Ba6InGaO10 (I-42m), +3% biaxial strain in the (001) plane | CHGNet 0.3.0 (machine-learned potential) (remark: without LO-TO splitting) | top optical phonon: 556 cm⁻¹
Ga2CuAgO4 (P-6m2), at 3 GPa | PBEsol (remark: without LO-TO splitting) | top optical phonon: 742 cm⁻¹
ZnAg2GeS4 (Pc), on the lattice of Ag2ZnSiS4 | r2SCAN (remark: without LO-TO splitting) | top optical phonon: 400 cm⁻¹
wurtzite zinc(II) selenide (P63mc), -4.5% biaxial strain in the (10-10) plane, other dimensions held | PBEsol+D3(BJ) (remark: without LO-TO splitting) | top optical phonon: 270 cm⁻¹ [measured: unstrained ZnSe (zinc blende, F-43m): highest zone-centre phonon 205 cm⁻¹ (powder, 300 K, Raman scattering)]
Zn4SSe3 (Cm) | MACE-MPA-0 (machine-learned potential) (remark: without LO-TO splitting) | top optical phonon: 267 cm⁻¹
TaTi3O (Pm-3m) | MACE-MPA-0 (machine-learned potential) (remark: without LO-TO splitting) | top optical phonon: 366 cm⁻¹
Rb2SCl6 (Fm-3m), +1% uniaxial strain along [111], other dimensions held | r2SCAN (remark: without LO-TO splitting) | top optical phonon: 342 cm⁻¹
WPt2Ni (I4/mmm) | EAM (force field) (remark: without LO-TO splitting) | top optical phonon: 205 cm⁻¹